1. ScInAl2N4 [P-4m2], at a pressure of 7.5 GPa: BLYP mean atomic volume 12.6 Å3/atom
2. WTiPd4 [P4/mmm]: DFT-PBEsol mean atomic volume 14.8 Å3/atom
3. ZrSi2Ge3 [P3m1]: HISS+SOC mean atomic volume 23.6 Å3/atom
4. WNi3Zn2 [P4/mmm]: DFT-r2SCAN mean atomic volume 12.1 Å3/atom
5. Mn3Si [Pm-3n]: MACE-MPA-0 (machine-learned potential) mean atomic volume 11.1 Å3/atom; vs expt.: Mn3Si (Fm-3m): volume 11.67 Å³/atom (diffraction)
6. Au2MgSiTe4 [I-4]: DFT-PBEsol mean atomic volume 29.9 Å3/atom
7. ordered MgTe0.5S0.5 [Cm]: revTPSS mean atomic volume 27.9 Å3/atom
8. MgNi3S4 [P-43m]: r²SCAN+rVV10 mean atomic volume 16.8 Å3/atom
9. RuCu2 [I4/mmm]: DFT-PBEsol mean atomic volume 12.1 Å3/atom
10. Ga2Al2As2PSb [P2]: HISS mean atomic volume 23.4 Å3/atom
11. In3Al2AsSb4 [R3m]: DFT (LDA) mean atomic volume 30.4 Å3/atom
12. BaCu2VS4 [I222]: DFT-HSE06 mean atomic volume 23.1 Å3/atom